Computed values

* W₄Ag (I4/m, tetragonal): PBEsol enthalpy of formation 0.5 eV per atom
* C3H5AuFAs (P21/m): PBEsol+D3 (remark: doubtful: it includes the strain energy of another functional's geometry) enthalpy of formation 0.1 eV per atom
* Mg₂AgAu₃Hg₁₀ (Cm, monoclinic): PBEsol enthalpy of formation -0.1 eV per atom
* YHf4Ni5 (P4/mmm): PBEsol enthalpy of formation -0.4 eV per atom
* La₄Ir₃Ge (Pmm2, orthorhombic): r2SCAN enthalpy of formation -0.8 eV per atom
* KNaTlPO4 (I-4): r2SCAN+D3(BJ) (remark: doubtful: it includes the strain energy of another functional's geometry) enthalpy of formation -2.1 eV per atom
* InGa₄Al₂As₇ (R3m, rhombohedral): r2SCAN enthalpy of formation -0.5 eV per atom
* GeSe₂ (Pa3̄, cubic): optB88-vdW (remark: doubtful: it includes the strain energy of another functional's geometry) enthalpy of formation -0.1 eV per atom [measured: GeSe2 (P21/c): formation enthalpy = -102 kJ/mol, or -0.353 eV per atom (by combustion calorimetry in fluorine)]
* Sc₆In₂BN (P4/mmm, tetragonal): SevenNet-0 (machine-learned potential) enthalpy of formation -0.8 eV per atom
* MgTi₃N (Pm3̄m, cubic): MS0 enthalpy of formation -0.7 eV per atom
* Mg2Zn4SSe5 (Cm): PET-MAD-S 1.6 (machine-learned potential) enthalpy of formation -1.1 eV per atom
* W₃SSe₅ (Cm, monoclinic): HSE06+D3(BJ) (remark: doubtful: it includes the strain energy of another functional's geometry) enthalpy of formation -0.7 eV per atom